Calculated properties

We ran HSE12 on the (101) face of Ag3 Cu2 (P4/nmm, No. 129) (8.4 Å thick layer) and found that its calculated energy band gap is 0.0 eV.
When Cu2 Ru1 Sc8 (C2/m, No. 12) is calculated with HSEsol, the calculated energy band gap is 0.0 eV.
When a sheet of Br6 Ga2 Ra1 (R3, No. 146) (4L) is calculated with HSE06+D3(BJ), the calculated energy band gap is 4.1 eV.
We ran AM05 on Al3 Ca2 Se6 (C2/m, No. 12) and found that its calculated energy band gap is 0.0 eV.
When a sheet of TiSnSSe3 (Cm) (2 layers) is calculated with DFT (LDA), the calculated energy band gap is 0.0 eV.
When the (10-10) surface of Mn5Rh (P-62m) (15.1 Å film) is calculated with hybrid DFT (HSE06), the calculated energy band gap is 0.0 eV.
We ran rVV10 on a sheet of Cl1 Rh1 Te1 (C2/m, No. 12) (2L) and found that its calculated energy band gap is 0.8 eV. Experiment gives bulk Cl1 Rh1 Te1 (C2/m) a band gap of 0.7 eV (295 K, transmission EELS excitation onset).
We ran HSE12 on the (010) face of Ge1 Pd1 Y2 (Amm2, No. 38) (7.7 Å thick layer) and found that its calculated energy band gap is 0.0 eV.
When the (100) face of ordered Cd0.2Zn0.8Te (I-4, No. 82) (14.6 Å thick layer) is calculated with hybrid DFT (HSE06), the calculated energy band gap is 2.0 eV.
When the (11-20) face of Au1 N1 Sr2 (R3m, No. 160) (7.6 Å thick layer) is calculated with hybrid DFT (HSE06), the calculated energy band gap is 0.4 eV.
When a sheet of As1 P5 (Cm, No. 8) (3L) is calculated with sX-LDA, the calculated energy band gap is 0.8 eV.
We ran sX-LDA on the (001) face of B12 Zr1 (Fm-3m, No. 225) (7.4 Å thick layer) and found that its calculated energy band gap is 0.0 eV. In the lab, bulk B12 Zr1 (Fm-3m) shows a band gap of 0 eV (a metal, no gap).
When the (100) face of Mg4 Ni1 O5 (C2/m, No. 12) (17.1 Å thick layer) is calculated with HISS, the calculated energy band gap is 1.0 eV.
When the (010) surface of Ga2Al2NP3 (Cm) (5.5 Å film) is calculated with TASK, the calculated energy band gap is 1.3 eV.
We ran hybrid DFT (HSE06) on a (110) film of Mo3 Ta1 Ti2 (approximately 9 Å thick, with W on the outermost Ti sites) and found that its calculated energy band gap is 0.0 eV.
We ran r²SCAN+rVV10 on the (001) face of Cu3 Ni1 (Pmmn, No. 59) (12.9 Å thick layer) and found that its calculated energy band gap is 0.0 eV. Experiment gives bulk Cu0.75Ni0.25 (alloy, Fm-3m) a band gap of 0 eV (metallic, no gap).
We ran hybrid DFT (HSE06) on ordered Sn0.5Ge0.5B2O3F2 (Cm, No. 8) and found that its calculated energy band gap is 6.0 eV.
We ran DFT-PBEsol on the (001) face of O4 Ta1 Zr1 (P21/c, No. 14) (10.5 Å thick layer) and found that its calculated energy band gap is 0.2 eV.
We ran hybrid DFT (HSE06) on Y4Ni3PdAs4 (Pmm2) and found that its calculated energy band gap is 0.0 eV.
We ran optB88-vdW on the (110) surface of K5HBr4 (I4/mmm) (13.0 Å film) and found that its calculated energy band gap is 3.3 eV.
When Pb3S2I2 (C2/m) is calculated with r²SCAN+SOC, the calculated energy band gap is 1.2 eV.
When the (100) face of Bi2 Co1 La4 (I4/mmm, No. 139) (7.4 Å thick layer) is calculated with DFT (r2SCAN), the calculated energy band gap is 0.0 eV.
When the (110) face of Fe1 Mn2 Sn1 (F-43m, No. 216) (8.4 Å thick layer) is calculated with HISS, the calculated energy band gap is 0.0 eV.
When Hf1 O3 Pb1 (P21/m, No. 11) is calculated with hybrid DFT (HSE06), the calculated energy band gap is 3.4 eV. In the lab, Hf1 O3 Pb1 (perovskite, Pbam) shows a band gap of 3.4 eV (optical measurement).